According to PBEsol+DMFT, MnIr$_3$O$_8$ [R$\bar{3}$m, no. 166] has a max. long-lived d moment (PM state) of 3.118 μB and an instantaneous d-shell moment (maximum over sites) of 3.302 μB.

According to r²SCAN, Ti$_3$NiPd$_2$Ge$_2$Si [Amm2, no. 38] has a V/N of 14.6 Å³/atom.

According to PBEsol, Co$_5$GaAs [P4/mmm, no. 123] (remark: doubtful: it relaxed to a cell whose proportions differ from the given one's by over 8%) has a ΔE$_f$ of -0.03 eV/atom.

At the r²SCAN level, Y$_2$Co$_3$RuGe$_4$ [P$\bar{4}$m2, no. 115] shows an elastic stiffness c33 of 218.2 GPa, an elastic stiffness c44 of 74.64 GPa, a largest local magnetic moment (spin contribution) of 0.712 μB, a ν$_{VRH}$ of 0.274, a longitudinal wave velocity of the polycrystalline aggregate of 5.501 km/s and a shear sound speed (polycrystalline) of 3.070 km/s.

At the LDA level, FeCu$_2$Ga [P4/mmm, no. 123] shows an elastic stiffness c12 of 167.7 GPa, an elastic stiffness c13 of 151.2 GPa, an elastic stiffness c33 of 270.4 GPa, an elastic stiffness c44 of 108.8 GPa, a largest local magnetic moment (spin contribution) of 1.525 μB and a M$_{orb}$ for the most magnetic atomic species of 0.034 μB.

According to r²SCAN, arsenopyrite-type RhSb$_2$ (-2.4% axial strain in the [100] direction) has a V/N of 21.9 Å³/atom. Experimentally, unstrained RhSb2 (P21/c) has a volume of 21.58 Å³/atom (diffraction).

According to optB86b-vdW, Mo$_3$Ru$_3$Ga$_2$ [R3m, no. 160] (biaxially strained by +3% in the (0001) plane, cell otherwise fixed) has a D(E) averaged from about 0.2 eV below to about 0.2 eV above E$_F$ of 0.490 states/eV per atom.

At the HSE06 level, Sn$_3$MgO$_4$ [Amm2, no. 38] shows a computed VBM–CBM gap of 1.43 eV.

According to PBEsol+DMFT, Pd$_3$Au$_3$In$_2$ [Pmmm, no. 47] has a max. long-lived d moment (PM state) of 0.018 μB, an instantaneous d-shell moment (maximum over sites) of 0.667 μB and a mass enhancement factor of 1.017.

According to BEEF-vdW, AlBN$_2$ [P$\bar{6}$m2, no. 187] (remark: doubtful: it relaxed to a cell whose proportions differ from the given one's by over 8%) has a V/N of 13.9 Å³/atom.

According to PBEsol, CuAuSn [I4/mmm] (+2.4% uniaxial strain along [100]) has a V/N of 17.9 Å³/atom.

According to vdW-DF-cx, Rb$_2$NbBr$_2$I$_4$ [C2/m, no. 12] (uniaxially strained by +1.5% along [100], zero transverse strain) has a D(E) averaged from about 0.2 eV below to about 0.2 eV above E$_F$ of 1.004 states/eV per atom.

At the LDA level, RbKCdO$_2$ [I4mm, no. 107] (biaxially strained by -1.5% in the (001) plane) shows a conduction-band effective mass of 0.62 m0.

According to MACE-MPA-0 (machine-learned potential), AgNi2VS4 [P-42m] has a lowest zone-centre optic mode frequency (negative when imaginary) of 46.43 cm-1.

According to r²SCAN, BaSnZrTiO$_6$ [P4mm, no. 99] has a V/N of 14.0 Å³/atom.

At the r²SCAN level, SnSi$_8$C [R3m, no. 160] (at 6 GPa) shows an a of 3.705 Å, a c of 46.20 Å, a density of 3.223 g cm⁻³, a mean nearest-neighbour (NN) spacing of 2.208 Å, a smallest first-neighbour distance of silicon of 1.866 Å and a d$_{max}$ from Si to its first coordination shell of 2.517 Å.